Computed values

Compound  Symmetry  System  observed  Method  Result
Y2BiO2  I4/mmm  -  -  AM05+U  N(E) within ~0.2 eV of E_F 0.117 states/eV per atom
VRhGa  I4mm  -  -  PBEsol  N(E) within ~0.2 eV of E_F 0.809 states/eV per atom; ⟨v_F⟩ 2.687 10⁵ m/s; polycrystalline shear modulus in the Voigt-Reuss-Hill approximation 77.76 GPa; Hill-averaged Young's modulus 207.0 GPa; elastic stiffness c11 323.6 GPa; elastic stiffness c12 109.4 GPa
Sc2N  R-3m  -  -  HSE06  N(E) within ~0.2 eV of E_F 0.575 states/eV per atom
In3SbSe2  Immm  at p = 0.5 GPa  -  HSE12s  N(E) within ~0.2 eV of E_F 0.236 states/eV per atom
SrPd2In  R-3m  -  -  BEEF-vdW  N(E) within ~0.2 eV of E_F 0.483 states/eV per atom; ⟨v_F⟩ 7.126 10⁵ m/s
BaMnGa2Ge  P4/mmm  -  -  r2SCAN  N(E) within ~0.2 eV of E_F 0.393 states/eV per atom
PtCuAl2  I-4m2  -  -  LDA  N(E) within ~0.2 eV of E_F 0.226 states/eV per atom; ⟨v_F⟩ 8.190 10⁵ m/s
Zr3Ag2PdAl3  P-62m  -  -  BLYP  N(E) within ~0.2 eV of E_F 0.586 states/eV per atom
Sc4Au3In  R-3m  at p = 1.5 GPa  -  LDA+SOC  N(E) within ~0.2 eV of E_F 0.840 states/eV per atom
CuAlTe2  R3m  +4.5% uniaxial strain parallel to [1-100]  -  rev-vdW-DF2  N(E) within ~0.2 eV of E_F 0.121 states/eV per atom; strain energy 8.625 meV atom⁻¹; tension-positive uniaxial stress 2.289 GPa
MnCoNiTl  F-43m  -  -  SCAN  N(E) within ~0.2 eV of E_F 0.383 states/eV per atom; ⟨v_F⟩ 6.408 10⁵ m/s; spin polarization near the Fermi level 2.37 %; highest spin moment of any atom 3.810 Bohr magnetons
NbPd2P2  P-3m1  -  -  LDA  N(E) within ~0.2 eV of E_F 0.565 states/eV per atom
MgTiRuIr  F-43m  ε_biax = -1% in the (111) plane  -  LDA+SOC  N(E) within ~0.2 eV of E_F 0.719 states/eV per atom; ⟨v_F⟩ 4.128 10⁵ m/s
CoRh2Au  I-4m2  -  -  AM05  N(E) within ~0.2 eV of E_F 1.764 states/eV per atom; ⟨v_F⟩ 2.162 10⁵ m/s; spin polarization near the Fermi level -17.65 %; highest spin moment of any atom 1.950 Bohr magnetons
Al4RhNi  I4/mmm  on the lattice of Mg4RhNi  -  r2SCAN  N(E) within ~0.2 eV of E_F 0.439 states/eV per atom; isotropically averaged Drude plasma energy 5.531 eV; Drude ħω_p (ab-plane component) 6.135 eV; c-axis unscreened plasma energy 4.061 eV; directionally averaged resistivity–mean free path product 12.44 10⁻¹⁶ Ω m²; in-plane ρλ product 9.894 10⁻¹⁶ Ω m²
FeB  Cmcm  -  FeB (Pnma): ordered moment 1.1 μB (for Fe, 4 K, magnetisation)  vdW-DF2  N(E) within ~0.2 eV of E_F 0.822 states/eV per atom; ⟨v_F⟩ 2.699 10⁵ m/s; spin polarization near the Fermi level -45.48 %; highest spin moment of any atom 1.482 Bohr magnetons